Computed values

defect chalcopyrite CdGa₂Te₄ in I4̄, tetragonal; PET-OMAD-S+D3(BJ) (machine-learned potential); volume per atom 30 Å^3/atom [measured: volume = 31.32 Å³/atom (diffraction)]
In6Se5S in Cm; PBE+D3(BJ); volume per atom 29 Å^3/atom